First-principles data

| Formula | Space group | System | Functional | Remark | Result | measured |
|---|---|---|---|---|---|---|
| Ag2MnSiS4 | I-42m | - | r²SCAN | - | elastic stiffness constant C33 86.06 GPa; elastic stiffness constant C44 19.35 GPa; highest spin moment of any atom 4.378 μ_B; Poisson's ratio (Voigt–Reuss–Hill average) 0.378; longitudinal acoustic velocity (polycrystalline average) 4.610 km s⁻¹; vt (polycrystal) 2.044 km s⁻¹ | - |
| Zn2Ag5Ca2 | #123 | point defect Ga_Zn, 1-in-8 replacement | PET-OMat-S (machine-learned potential) | - | substitution energy -0.2 eV | - |
| Bi2AgNi (10-10) | #164 | 11.1 Å thick | r²SCAN | - | surface energy σ 0.6 J/m2 | - |
| InAl7N8 | Pm | neutral N vacancy (site 5 of 8), 32-atom cell, from the pure elements | MACE-MPA-0+D3(BJ) (machine-learned potential) | - | energy of formation 5.5 eV | - |
| ordered BaHf0.5Zr0.5O3 | #225 | - | r²SCAN | - | unit cell dimension a 8.370 angstrom | - |
| ordered AlSi0.5Ge0.5O3 | #157 | - | TASK | - | hole effective mass (harmonic mean over directions) 0.817 mₑ | - |
| TiMo3Te8 | P-6m2 | neutral Ti interstitial, 36-atom cell, from the pure elements | rVV10 | - | energy of formation 1.0 eV | - |
| Ti2Cd2TlCs3O8 | #81 | - | BEEF-vdW | - | volume 21 A^3/atom | - |
| Na4GaI5 | C2/m | (100) surface, 13.1 Å film | r²SCAN | - | ionisation energy 5.1 eV | - |
| Ni2Y2O7 | #227 | - | r²SCAN | - | unit cell dimension a 9.808 angstrom | - |
| Ir2BaAs2 | #139 | - | optB88-vdW | doubtful: it includes the strain energy of another functional's geometry | E_form -0.6 eV/atom | - |
| RhFe4Cr | #216 | point defect Au_Rh, 1-in-4 replacement | PBEsol | doubtful | N(E) within ~0.4 eV of EF 0.910 states/eV per atom; spin polarization around the Fermi energy -1.70 %; net μ_spin per cell 22.28 μ_B; highest spin moment of any atom 2.242 μ_B | - |
| RhY2Si2 | - | (100)-oriented film, approximately 13 Å thick, indexed in the ordered unit cell, with La on the outermost Y sites | r²SCAN | - | work function Φ 2.9 eV | - |
| Al2ScInO6 | #8 | - | r²SCAN | - | hole effective mass (harmonic mean over directions) 2.676 mₑ | - |
| ZrPd3Ge2 | Pmc21 | Al substituting for Ge (next to 8 Pd and 1 Zr), 1 in 8 | r²SCAN | - | unit cell dimension a 3.678 angstrom; b-axis lattice constant 7.867 angstrom; lattice parameter c 6.818 angstrom; average nearest-neighbor distance at the 9-coordinate dopant site 2.676 angstrom; volume change per atom -0.201 % | - |
| Mg5CaAs4 (11-20) | #164 | 6.4 Å thick | r2SCAN+D4 | - | calculated direct band gap 1.109 eV | - |
| ordered GeS0.5Se0.5 | - | neutral point defect V_Se in a sheet, calculated in a cell of 32 atoms | HSE06 | - | electron affinity (EA) 3.5 eV | - |
| TiW3N4 | Imm2 | (100) surface, 7.1 Å film | PBEsol | - | N(E) within ~0.2 eV of EF 0.490 states/eV per atom | - |
| Zn2Cd3MgTe6 | #8 | - | PET-OMat-S (machine-learned potential) | - | incompressibility 36 GPa | - |
| ScKS2 | #166 | point defect N_S, with 3.12% nitrogen | vdW-DF2 | - | calculated largest energy gap near the Fermi level 1.841 eV; calculated HOMO-LUMO gap 0.000 eV | - |
| beta-MoMgO4 | - | point defect Zn_Mg (site 2 of 2), 1-in-4 replacement | DSH | - | calculated largest energy gap near the Fermi level 6.771 eV; calculated HOMO-LUMO gap 6.771 eV | MoMgO4 (C2/m): optical gap = 4.97 eV (the energy at which the edge's Urbach tails converge, from 100 to 500 K, by optical absorption, on a single crystal) |
| TeSePtS6 | #8 | - | HSE06+D3 | - | mean separation ⟨d⟩ between tellurium and its 5 closest neighbors 2.579 angstrom; mean separation ⟨d⟩ between selenium and its 5 closest neighbors 2.444 angstrom | - |
| CaYO2Cl | C2/m | - | r²SCAN | - | volume 19 A^3/atom | - |
| ordered Hf0.5Ti0.5PtSe4 | #5 | neutral point defect Hf_Pt (site 2 of 2), calculated in a cell of 36 atoms | optB88-vdW | - | calculated largest energy gap near the Fermi level 0.561 eV; calculated HOMO-LUMO gap 0.561 eV | - |
| Y3Si4 | #63 | - | PBEsol | - | incompressibility 84 GPa | - |
| Bi2SSeI2 | Pm | sheet, 3 layers | r2SCAN+D3(BJ) | doubtful | electron affinity (EA) 4.4 eV | - |
| InGeTe3 | #162 | point defect Bi_Te, with 16.7% bismuth | r2SCAN+D3(BJ) | - | calculated HOMO-LUMO gap 0.000 eV | - |
| Ti5CuAl4 | P4/mmm | - | PBEsol | without LO-TO splitting | top zone-centre optical mode 320 cm⁻¹ | - |
| AlGaZnSc | #47 | neutral point defect C_i, calculated in a cell of 32 atoms | r²SCAN | - | N(E) within ~0.4 eV of EF 0.290 states/eV per atom | - |
| AgTi2 | #139 | point defect Pd_Ag, 1-in-9 replacement | r2SCAN+SOC | - | N(E) within ~0.4 eV of EF 0.681 states/eV per atom | - |
| MoOBr4 | #79 | point defect Cl_O, 1-in-5 replacement | MS1 | doubtful: it includes the strain energy of another functional's geometry | substitution energy 2.1 eV | - |
| ZnCPN | Fdd2 | - | PBEsol | doubtful: the cell and its end members may not have kept one structure | mixing enthalpy with respect to I-42d ZnCN2 and I-42d ZnCP2 15.10 meV per atom | - |